GGA-PBEsol predicts that Sn$_2$CGe (space group P$\bar{4}$m2) has a formation energy per atom of 0.6 eV/atom. PW91 predicts that Pt3Fe (space group P4/mmm) (+2.4% biaxial strain in the (001) plane) has a total magnetic moment per atom of 0.0 μB per atom. In the lab, unstrained Fe0.25Pt0.75 (alloy, Fm-3m) shows a saturation moment per atom of 0.94 μB (4.2 K, magnetization). r²SCAN predicts that Ge$_3$SiO$_8$ (space group Cmmm) ((001)-plane biaxial strain: +0.5%) has a hole eff. mass (directional harmonic avg.) of 1.304 mₑ, a total energy per atom referenced to zero strain of 0.472 meV per atom and a mean in-plane stress σ$_∥$ (positive = tensile) of 2.165 GPa. PET-OMAD-S (machine-learned potential) gives Sc$_4$Te$_2$Se (space group R$\bar{3}$m) ((0001)-plane biaxial strain: -3%) a total energy per atom referenced to zero strain of 13.42 meV per atom and a mean in-plane stress σ$_∥$ (positive = tensile) of -3.103 GPa. HSE06@PBE gives α-quartz silica (space group P3$_2$21) (+1% equibiaxial strain in (0001), other strain components zero) a calculated energy band gap of 7.7 eV. Experimentally, unstrained SiO2 (α-quartz, P3121) has a band gap of 8.9 eV. r²SCAN gives SnPbSi (space group P3m1) (in the unit cell of SnGeSi) a nearest-neighbor distance averaged over all atoms of 2.496 Å and a mean distance d$_{avg}$ of the 4 nearest atoms from the Pb site of 2.669 Å. GGA-PBEsol predicts that Ni$_2$Pt (space group Immm) (in the unit cell of Ru$_2$Pt) has a nearest-neighbor distance averaged over all atoms of 2.682 Å and a mean distance d$_{avg}$ of the 12 nearest atoms from the Ni site of 2.696 Å. DFT-LDA gives W$_2$GeSi$_3$ (space group I4$_1$md) (-1% [001] uniaxial strain) (remark: doubtful) a near-Fermi-level density of states (DOS, window half-width ≈ 0.4 eV) of 0.144 states/eV per atom. r²SCAN gives Al$_4$GaN$_5$ (space group R3m) a calculated energy band gap of 3.5 eV. LAK predicts that rock-salt cesium bromide (remark: doubtful) has a hole eff. mass (directional harmonic avg.) of 1.550 mₑ. revPBE gives rutile-type zinc fluoride a softest optical mode frequency at q = 0 (negative if unstable) of 45.00 cm^-1. GGA-PBE predicts that KScSn2O6 (space group Pmm2) has a volume per atom of 14 Å³ per atom. revPBE predicts that Zr$_3$Mo$_3$Bi$_2$ (space group R32) (remark: doubtful) has a near-Fermi-level density of states (DOS, window half-width ≈ 0.2 eV) of 0.623 states/eV per atom. PET-MAD-S 1.6+D3(BJ) (machine-learned potential) gives HfZrGeSiO$_8$ (space group I$\bar{4}$) (+0.75% [100] uniaxial strain) a total energy per atom referenced to zero strain of 0.554 meV per atom and an axial stress under uniaxial loading (tensile positive) of 2.371 GPa. MACE-MPA-0+D3(BJ) (machine-learned potential) predicts that Ca$_3$SiSe (space group Imma) ((001)-plane biaxial strain: -1%) has a total energy per atom referenced to zero strain of 0.781 meV per atom and a mean in-plane stress σ$_∥$ (positive = tensile) of -0.442 GPa. PET-OMat-S (machine-learned potential) predicts that TiSi$_5$C$_6$ (space group P3m1) (+0.5% [11$\bar{2}$0] uniaxial strain) has a total energy per atom referenced to zero strain of 0.315 meV per atom and an axial stress under uniaxial loading (tensile positive) of 1.872 GPa.